Computed values

Mn5C2 (C2/c)
functional: r2SCAN
volume: 10.3 Å³/atom
measured: volume 9.66 Å³/atom (298 K, diffraction)